C10H10Cl2HgN6O2 (P-1) (at 1.5 GPa) was studied in r2SCAN+D3(BJ), where its cell length a equals 3.666 Å, its unit-cell parameter b equals 6.182 Å, its unit-cell edge length c equals 14.21 Å, its crystal density equals 2.762 g/cc, its mean NN distance equals 1.275 Å and its shortest center-to-vertex distance in the H coordination polyhedron equals 1.011 Å. In experiments on C10H10Cl2HgN6O2 (P-1), a = 3.845, b = 6.417, c = 14.854 Å (single crystal, 298 K, single-crystal X-ray diffraction, on the paper's own axes).
Within HSE12s, Cu4AuSn (C2) is found to have a computed band-gap energy of 0.00 eV.
Rb3NiO2 (P42/mnm) (spins alternating (001) planes) was studied in DFT-LDA (remark: doubtful: it includes the strain energy of another functional's geometry), where its ΔE relative to the ferromagnetic (FM) start equals -2.60 meV per Ni atom.
Within SCAN, InAl2P3 (C2/m) (at 1 GPa) (remark: doubtful) is found to have a CBM effective mass of 0.24 m_0.
Y3NbO7 (Pnma) was studied in r²SCAN, where its average volume per atom equals 13.2 Å³ per atom.
Within HSE06+D3(BJ), Ca6SO2Cl6 (P-31m) is found to have a ΔEf of -2.68 eV atom⁻¹.
Within HSE06+D3, chlorothiazide form I (C7H6ClN3O4S2) (+1.5% biaxial strain in the (001) plane) is found to have a computed smallest valence-to-conduction band gap at the same k-point of 4.614 eV.
Mo3Co3Ag2 (Pmm2) was studied in EAM (force field), where its minimum optical phonon frequency ω_min at the Γ point (imaginary modes negative) equals 59.98 cm⁻¹.